Simulation summary

PBEsol+DMFT on the frontier bands at 600 K, paramagnetic run on K2AgF6 (I4/mmm), kelvin: 600 finished: theoretical electronic gap of the paramagnetic phase from dynamical mean-field theory applied to the frontier bands = 5.2 eV, persistent local magnetic moment along one axis in the paramagnetic state (frontier-band DMFT) = 1 Bohr magnetons, z component of the instantaneous local moment in frontier-band DMFT = 1 Bohr magnetons
PBEsol+DMFT on the frontier bands at 600 K, paramagnetic run on Cl2 Cr1 (Pnnm, #58), kelvin: 600 finished: theoretical electronic gap of the paramagnetic phase from dynamical mean-field theory applied to the frontier bands = 5.1 eV, persistent local magnetic moment along one axis in the paramagnetic state (frontier-band DMFT) = 4 Bohr magnetons, z component of the instantaneous local moment in frontier-band DMFT = 3.99 Bohr magnetons
r2SCAN+DMFT on the frontier bands at 600 K, paramagnetic run on rutile RuO2, bands: r2scan, kelvin: 600 finished: theoretical electronic gap of the paramagnetic phase from dynamical mean-field theory applied to the frontier bands = 0.0 eV [experiment: RuO2 (P42/mnm): band gap 0 eV (a metal, no gap)]
r2SCAN+DMFT on the frontier bands at 600 K, paramagnetic run on F2 O1 Ru1 (Cmc21, #36), bands: r2scan, kelvin: 600 finished: theoretical electronic gap of the paramagnetic phase from dynamical mean-field theory applied to the frontier bands = 2.7 eV, persistent local magnetic moment along one axis in the paramagnetic state (frontier-band DMFT) = 2 Bohr magnetons
r2SCAN+DMFT on the frontier bands at 600 K, paramagnetic run on Cl2 I1 Ti1 (C2/m, #12), bands: r2scan, kelvin: 600 finished: theoretical electronic gap of the paramagnetic phase from dynamical mean-field theory applied to the frontier bands = 2.4 eV, persistent local magnetic moment along one axis in the paramagnetic state (frontier-band DMFT) = 1 Bohr magnetons
PBEsol+DMFT on the frontier bands at 600 K with U = 4.1 eV and J = 0.8 eV, paramagnetic run on Co1 La1 Na1 O6 W1 (P21, #4), u: 4.1, j: 0.8, kelvin: 600 finished: theoretical electronic gap of the paramagnetic phase from dynamical mean-field theory applied to the frontier bands = 1.4 eV, persistent local magnetic moment along one axis in the paramagnetic state (frontier-band DMFT) = 3 Bohr magnetons, z component of the instantaneous local moment in frontier-band DMFT = 3 Bohr magnetons
PBEsol+DMFT on the frontier bands at 600 K, paramagnetic run on Mn1 Na1 O6 Si2 (C2/c, #15), kelvin: 600 finished: theoretical electronic gap of the paramagnetic phase from dynamical mean-field theory applied to the frontier bands = 6.2 eV, persistent local magnetic moment along one axis in the paramagnetic state (frontier-band DMFT) = 4 Bohr magnetons, z component of the instantaneous local moment in frontier-band DMFT = 4 Bohr magnetons
PBEsol+DMFT on the frontier bands at 600 K, paramagnetic run on zircon-type YCrO4, kelvin: 600 finished: theoretical electronic gap of the paramagnetic phase from dynamical mean-field theory applied to the frontier bands = 2.5 eV, persistent local magnetic moment along one axis in the paramagnetic state (frontier-band DMFT) = 1 Bohr magnetons, z component of the instantaneous local moment in frontier-band DMFT = 1 Bohr magnetons
r2SCAN+DMFT on the frontier bands at 600 K, paramagnetic run on Cr1 F6 Li2 (P42/mnm, #136), bands: r2scan, kelvin: 600 finished: theoretical electronic gap of the paramagnetic phase from dynamical mean-field theory applied to the frontier bands = 5.4 eV, persistent local magnetic moment along one axis in the paramagnetic state (frontier-band DMFT) = 2 Bohr magnetons
r2SCAN+DMFT on the frontier bands at 600 K, paramagnetic run on Cu2 O5 Y2 (Pnn2, #34), bands: r2scan, kelvin: 600 finished: theoretical electronic gap of the paramagnetic phase from dynamical mean-field theory applied to the frontier bands = 3.2 eV, persistent local magnetic moment along one axis in the paramagnetic state (frontier-band DMFT) = 1 Bohr magnetons, z component of the instantaneous local moment in frontier-band DMFT = 1 Bohr magnetons
PBEsol+DMFT on the frontier bands at 600 K, paramagnetic run on Ca2 O4 V1 (Cmce, #64), kelvin: 600 finished: theoretical electronic gap of the paramagnetic phase from dynamical mean-field theory applied to the frontier bands = 1.2 eV, persistent local magnetic moment along one axis in the paramagnetic state (frontier-band DMFT) = 1 Bohr magnetons, z component of the instantaneous local moment in frontier-band DMFT = 1 Bohr magnetons
r2SCAN+DMFT on the frontier bands at 600 K, paramagnetic run on O4 Rb4 Rh1 (I4/m, #87), bands: r2scan, kelvin: 600 finished: theoretical electronic gap of the paramagnetic phase from dynamical mean-field theory applied to the frontier bands = 4.2 eV, persistent local magnetic moment along one axis in the paramagnetic state (frontier-band DMFT) = 3 Bohr magnetons, z component of the instantaneous local moment in frontier-band DMFT = 3 Bohr magnetons
PBEsol+DMFT on the frontier bands at 600 K, paramagnetic run on Cu1 Ga1 La2 O6 (P21/c, #14), kelvin: 600 finished: theoretical electronic gap of the paramagnetic phase from dynamical mean-field theory applied to the frontier bands = 1.8 eV, persistent local magnetic moment along one axis in the paramagnetic state (frontier-band DMFT) = 2 Bohr magnetons, z component of the instantaneous local moment in frontier-band DMFT = 1.98 Bohr magnetons
r2SCAN+DMFT on the frontier bands at 600 K, paramagnetic run on perovskite YTiO3, bands: r2scan, kelvin: 600 finished: theoretical electronic gap of the paramagnetic phase from dynamical mean-field theory applied to the frontier bands = 1.8 eV, persistent local magnetic moment along one axis in the paramagnetic state (frontier-band DMFT) = 1 Bohr magnetons, z component of the instantaneous local moment in frontier-band DMFT = 1 Bohr magnetons [experiment: YTiO3 (perovskite, Pnma): band gap 1.0 eV (Mott insulator)]
PBEsol+DMFT on the frontier bands at 600 K, paramagnetic run on perovskite CaMoO3, kelvin: 600 finished: theoretical electronic gap of the paramagnetic phase from dynamical mean-field theory applied to the frontier bands = 0.0 eV, mass enhancement from frontier-band DMFT = 4.9, γ per f.u. (DMFT, frontier bands) = 32.1 mJ/(mol K²), persistent local magnetic moment along one axis in the paramagnetic state (frontier-band DMFT) = 1.6 Bohr magnetons, z component of the instantaneous local moment in frontier-band DMFT = 1.82 Bohr magnetons
PBEsol+DMFT on the frontier bands at 600 K, paramagnetic run on Rb2MnO4 (C2/m), kelvin: 600 finished: theoretical electronic gap of the paramagnetic phase from dynamical mean-field theory applied to the frontier bands = 4.4 eV, persistent local magnetic moment along one axis in the paramagnetic state (frontier-band DMFT) = 1 Bohr magnetons, z component of the instantaneous local moment in frontier-band DMFT = 1 Bohr magnetons